We ran HSE06 hybrid DFT on Mg30CdZnO32 (space group P4/mmm) and found that its average volume per atom is 9.4 Å³ per atom.
We ran r2SCAN meta-GGA on CaLa3Ir8 (space group R3m) and found that its average volume per atom is 18.8 Å³ per atom.
We ran r²SCANh on K2Sb4O11 (space group C2/m) and found that its average volume per atom is 15.4 Å³ per atom.
We ran r²SCAN+rVV10 on PtInGe (space group P4/nmm) and found that its average volume per atom is 19.7 Å³ per atom.
We ran r²SCAN0 on cubic BaTiO3 (space group Pm-3m) and found that its average volume per atom is 12.5 Å³ per atom. Experiment gives it a volume of 12.89 Å³/atom (diffraction).
When Y2Te2Se (space group P-3m1) is calculated with HSE06+D3, the average volume per atom is 30.4 Å³ per atom.
We ran r²SCAN+rVV10 on Mg3Ga2Se6 (space group R3) and found that its average volume per atom is 26.0 Å³ per atom.
When Ti3Mo (space group Cmcm) is calculated with r2SCAN meta-GGA, the average volume per atom is 16.4 Å³ per atom.
We ran r²SCAN+U on hematite (Fe2O3) and found that its average volume per atom is 10.1 Å³ per atom. As measured, it has a volume of 10.06 Å³/atom (diffraction).
We ran r2SCAN meta-GGA on Ag4(SO4)Se (space group P213) and found that its average volume per atom is 16.0 Å³ per atom.
We ran r2SCAN meta-GGA on Zr3Ni4As4 (space group Immm) and found that its average volume per atom is 15.2 Å³ per atom.
We ran r2SCAN meta-GGA on Ti3TaC4 (space group Pm-3m) and found that its average volume per atom is 10.4 Å³ per atom.
When D024 TiPd3 (space group P63/mmc) is calculated with r2SCAN meta-GGA, the average volume per atom is 14.8 Å³ per atom. Experiment gives TiPd3 (Pm-3m) a volume of 13.94 Å³/atom (diffraction).
We ran r2SCAN meta-GGA on Mn4RuGa5 (space group P4/m) and found that its average volume per atom is 14.2 Å³ per atom.
When Sc4Zn (space group I4/mmm) is calculated with r2SCAN meta-GGA, the average volume per atom is 22.7 Å³ per atom.
When BaNd2S4 (space group I-42d) is calculated with r²SCAN+rVV10, the average volume per atom is 24.4 Å³ per atom.